Calculated properties

Compound & Symmetry & Case & Method & Remark & Calculated band gap [eV] & lab value \\
\hline
TiCrO$_4$ & Cmmm & - & optB88-vdW & - & 0.00 & - \\
ordered Hf$_{0.5}$Ti$_{0.5}$O$_2$ & I$\bar{4}$m2 & - & HSEsol & - & 3.73 & Hf0.5Ti0.5O2 (orthorhombic, Pbcn): optical gap 3.42 eV (film, annealed, indirect allowed transition, XPS Hf:Ti 0.38:0.62, optical absorption) \\
NaGe$_2$N$_3$ & Cmc2$_1$ & - & PBEsol0 & - & 4.71 & - \\
α-GeS & - & isolated sheet, 1 ML & HSE06@PBE & - & 2.40 & GeS (Pnma): band gap 1.6 eV (nanostructure, 60 layers, absorption edge) \\
Ga3SeS2 & C2/m & sheet, 2 layers & HSE06@PBE & - & 2.59 & - \\
rock-salt RbBr & - & (1 1 0) surface plane, 7.4 Å thick layer & PBE0@PBE & - & 5.39 & bulk RbBr (NaCl structure, Fm-3m): band gap 7.2 eV \\
ScAl$_5$N$_6$ & C2/m & (0 1 0) surface plane, 13.2 Å thick layer & LAK & - & 1.38 & - \\
Bi$_2$Sb$_2$S$_3$Te$_3$ & Cm & isolated sheet, 1 ML & HSE06@PBE & - & 1.21 & - \\
ordered In$_{0.5}$Ga$_{0.5}$Se & R3m & isolated sheet, number of layers: 3 & HSE06@PBE & - & 1.34 & - \\
α-Zr & P63/mmc & (11-20) surface, 9.6 Å film & DFT-r2SCAN & - & 0.00 & bulk Zr (hexagonal, P63/mmc): band gap 0 eV (a metal, no gap) \\
rh-In$_2$O$_3$ & - & (0001) surface plane, 9.7 Å thick layer & HSE06@PBE & - & 2.81 & bulk In2O3 (corundum (α), R-3c): optical gap 3.7 eV \\
ordered Mg$_{0.5}$Hg$_{0.5}$Se & R3m & (11$\bar{2}$0) surface plane, 6.4 Å thick layer & HSE06@PBE & - & 2.23 & - \\
ordered InP$_{0.5}$As$_{0.5}$ & R3m & - & DFT-HSE06 & - & 0.59 & - \\
GeTe & Pnma & (1 0 0) surface plane, 6.0 Å thick layer & DFT-PBE & - & 0.85 & bulk GeTe (distorted rock salt, R3m): band gap 0.6 eV \\
Ba$_2$Fe$_4$P$_3$Br$_3$ & Amm2 & - & DFT (LDA) & - & 0.00 & - \\
Zn$_3$STe$_2$ & P3m1 & - & DFT-PBE & - & 0.41 & - \\
CsCl-type ScAg & - & - & r2SCAN+rVV10 & - & 0.00 & - \\
AlGa$_5$N$_6$ & P31m & - & DFT-PBEsol & - & 2.24 & - \\
FeSi-type RuSi & P2$_1$3 & (0 0 1) surface plane, 11.8 Å thick layer & DFT-HSE06 & - & 0.00 & bulk RuSi (P213): band gap 0.31 eV (activated resistivity) \\
tetragonal AgGaS$_2$ & - & (1 1 0) surface plane, 7.9 Å thick layer & HSE06@PBE & - & 2.87 & bulk AgGaS2 (I-42d): band gap 2.64 eV (optical absorption edge) \\
BaSrAu$_4$O$_8$ & I$\bar{4}$ & - & B3LYP & - & 3.30 & - \\
gamma-CuI & F$\bar{4}$3m & (1 1 0) surface plane, 6.3 Å thick layer & HSE03 & - & 1.81 & bulk CuI (F-43m): band gap 2.95 eV \\
Co2FeSi & Fm-3m & - & DFT-r2SCAN & - & 0.00 & - \\
VCoCr$_2$Cl$_{12}$ & - & isolated sheet & DFT-PBEsol & doubtful: the gap is so narrow that the bands may be crossed or inverted & 0.08 & - \\